{"compound": "Eu3SiO5", "space_group": "P63mc", "method": "r2SCAN meta-GGA", "net spin moment [Bohr magnetons per atom]": 2.33, "experiment": "Eu3SiO5 (P4/ncc): saturation moment per atom 2.23 μB (0 K)"}
{"compound": "SrMg₂As₂", "space_group": "#164", "method": "r²SCAN+rVV10", "density [g/cm3]": 3.84, "decomposition energy (negative if stable) [meV/atom]": -130, "energy of cohesion [eV per atom]": 3.50}
{"compound": "Cs₂AgNbSe₄", "space_group": "#70", "method": "HSE06 hybrid DFT", "computed minimum vertical gap between the valence and conduction bands [eV]": 2.49}
{"compound": "sodium manganese trifluoride", "space_group": "#33", "method": "r²SCAN+U", "net spin moment [Bohr magnetons per atom]": 0.00}
{"compound": "Hf2TeO6", "space_group": "P21", "method": "r2SCAN meta-GGA", "density [g/cm3]": 8.13, "decomposition energy (negative if stable) [meV/atom]": 72, "energy of cohesion [eV per atom]": 6.39}
{"compound": "Cu₂Zn₃F₁₂", "space_group": "#148", "method": "r2SCAN meta-GGA", "computed minimum vertical gap between the valence and conduction bands [eV]": 1.50}
{"compound": "NaTlS", "space_group": "#166", "method": "r²SCAN+rVV10", "shear elastic modulus [GPa]": 9, "Young's modulus of elasticity [GPa]": 24}
{"compound": "Tl₂HgGeTe₄", "space_group": "#121", "method": "HSE06 hybrid DFT", "computed minimum vertical gap between the valence and conduction bands [eV]": 0.90}
{"compound": "ZnCl2", "space_group": "I-42d", "method": "r²SCAN+rVV10", "net spin moment [Bohr magnetons per atom]": 0.00}
{"compound": "inverse spinel NFO", "space_group": "#74", "method": "r2SCAN meta-GGA", "largest site-resolved magnetic moment [μ_B]": 3.82, "μ_0M [T]": 0.33, "E(lowest non-FM order) − E(FM) [meV per magnetic atom]": -300, "experiment": "NiFe2O4 (inverse spinel, Fd-3m): ordered moment 4.73 μB (for Fe, octahedral B site, neutron diffraction); NiFe2O4 (spinel, Fd-3m): saturation magnetisation 0.339 T (298 K)"}
{"compound": "boron phosphate", "space_group": "#216", "method": "r2SCAN meta-GGA", "density [g/cm3]": 2.21, "decomposition energy (negative if stable) [meV/atom]": 137, "energy of cohesion [eV per atom]": 5.83, "experiment": "BPO4 (high-cristobalite type, I-4): density 2.76 g/cm³ (flotation)"}
{"compound": "wadsleyite (Mg2SiO4)", "space_group": "Imma", "method": "r2SCAN meta-GGA", "formation enthalpy [eV per atom]": -3.04, "experiment": "formation enthalpy -2147 kJ/mol (powder, 298 K, drop-solution calorimetry)"}